| compound | symmetry | method | V/N [A^3/atom] | measured |
|---|---|---|---|---|
| K₄Ra₂SnAs₄ | Cmc2₁ | r2SCAN+rVV10 | 35.9 | - |
| RbSr₂InBr₆ | P2₁/m | r2SCAN+rVV10 | 35.3 | - |
| LuAuGe | P6₃mc | r²SCAN | 21.3 | - |
| MoNi₃ | Pmmn | r²SCAN | 11.5 | volume 11.90 Å³/atom (diffraction) |
| orthorhombic LaFeO3 | Pnma | r2SCAN+rVV10 | 12.0 | volume 12.14 Å³/atom (275 K, diffraction) |
| Ba₂SbI | Fm-3m | HSEsol | 37.2 | - |
| ThCuGa | P6₃/mmc | r²SCAN | 21.1 | - |
| yttrium pentaphosphide (YP₅) | P2₁/m | r²SCAN | 20.5 | - |